First-principles data

Formula & Symmetry & Case & Functional & Remark & Result & experimental value \\
\hline
WTiS₃Se & #156 & - & GFN1-xTB (tight binding) & doubtful: it relaxed to a cell whose proportions differ from the given one's by over 8% & volume 17.1 Å³ per atom & - \\
Be₃ZnO₃Se & #6 & +1.5% [100] uniaxial strain, lateral dimensions fixed & DFT (PBEsol) & - & average nearest-neighbor distance ⟨dNN⟩ 1.737 Å; distance from selenium to the closest atom in its first coordination shell 2.169 Å; longest Se bond length in the first coordination shell 2.780 Å & - \\
GaB3N3Sb & Pmm2 & - & PBE+D3(BJ) & - & volume 13.0 Å³ per atom & - \\
LaRh2Ge2 & I4/mmm & - & DFT (PBEsol) & - & average DOS within approximately ±0.2 eV of the Fermi level 0.528 states/eV per atom & - \\
antifluorite lithium sulphide & #225 & - & MACE-MPA-0 (machine-learned potential) & - & volume 15.7 Å³ per atom & volume 15.62 Å³/atom (diffraction) \\
Cd₂SbCl & #166 & - & r2SCAN meta-GGA & - & average DOS within approximately ±0.2 eV of the Fermi level 0.230 states/eV per atom; average electron speed at the Fermi level 6.895 10⁵ m/s & - \\
SnHfSi2O8 & Imm2 & on the lattice of SnGeSi2O8 & r2SCAN meta-GGA & - & CBM effective mass 0.46 mₑ & - \\
ordered W₀.₈₇₅Mo₀.₁₂₅ & #12 & biaxial ε∥ = +1.2%, (001) plane & DFT (PBEsol) & - & volume 15.9 Å³ per atom & - \\
Al₃P₂As & #25 & - & HSE06@PBE & - & computed E_gap 1.99 eV & - \\
strontium digallide & #191 & [11̄00] axis strained uniaxially by -3% & PET-MAD-S 1.6 (machine-learned potential) & - & volume 24.9 Å³ per atom & - \\
BiAlS3 & R3c & at 0.5 GPa & DFT (PBEsol) & - & (V − V0)/V0 -0.792 % & - \\
LiMgF₃ & #221 & - & PET-MAD-S 1.6 (machine-learned potential) & - & volume 9.1 Å³ per atom & - \\
Zr2GeSiO8 & C2/m & - & DFT (PBEsol) & - & volume 10.7 Å³ per atom & - \\
Cs₄BaBr₆ & #167 & [112̄0] axis strained uniaxially by +2.4% & DFT (PBEsol) & - & strain energy per atom 1.150 meV per atom; stress along the uniaxial loading direction (positive for tension) 0.366 GPa & - \\
Fe₄CoPdNi₂ & #123 & - & EAM (force field) & doubtful: it relaxed to a cell whose proportions differ from the given one's by over 8% & min. optical phonon freq. at Γ (imag. as negative) 76.35 cm^-1 & - \\
Zr2S3Se & P-3m1 & on the lattice of Mo2S3Se & PBE+D3(BJ) & - & average nearest-neighbor distance ⟨dNN⟩ 2.511 Å; ⟨d⟩ from the Zr site to its 6 NNs 2.532 Å & - \\
PbZnSnSe4 & I-4 & +1% uniaxial strain along [001] & DFT-LDA & - & computed E_gap 0.58 eV & - \\
zinc-blende SiGe & F-43m & - & GW (G0W0@PBE) & - & computed lowest direct band-gap energy E_dir 2.584 eV & - \\
hafnium orthosilicate & #216 & at a pressure of 1.5 GPa & GW (G0W0@PBE) & - & computed E_gap 7.12 eV & HfSiO4 (amorphous) at ambient pressure: band gap 6.0 eV \\
tetragonal hafnium dioxide & - & at a pressure of 2 GPa & DFT (PBE) & - & min. optical phonon freq. at Γ (imag. as negative) 61.99 cm^-1 & - \\
W2MoSi6 & C222 & +3% uniaxial strain along [100] & DFT (PBEsol) & - & volume 13.5 Å³ per atom & - \\
Pb₃MgO₄ & #123 & - & DFT (PBEsol) & - & volume 16.8 Å³ per atom & - \\
ordered ZnS₀.₅Se₀.₅ & #156 & - & GW (G0W0@PBE) & - & computed E_gap 2.43 eV & - \\
ditantalum nitride & #164 & - & DFT (PBE) & without LO-TO splitting & highest-frequency Γ mode without LO–TO splitting 549 cm^-1 & - \\